DFT results

| Crystal | Space group | Functional | Result | lab value |
|---|---|---|---|---|
| cubic Ba₃WO₆ | Fm3̄m | DFT-HSE06 | average volume per atom 17.2 A^3/atom | - |
| triclinic NiTiO₃ | P1 | r²SCAN+U | maximum local magnetic moment 1.67 Bohr magnetons; saturation magnetization 0.00 T; energy of the lowest non-ferromagnetic order relative to the ferromagnetic state -12 meV per magnetic atom | NiTiO3 (trigonal, R-3): ordered moment = 2.2 μB (for Ni, 4.2 K); NiTiO3 (R-3): saturation moment per atom = 0.446 μB (in a saturating field, 1.5 K, pulsed-field magnetisation) |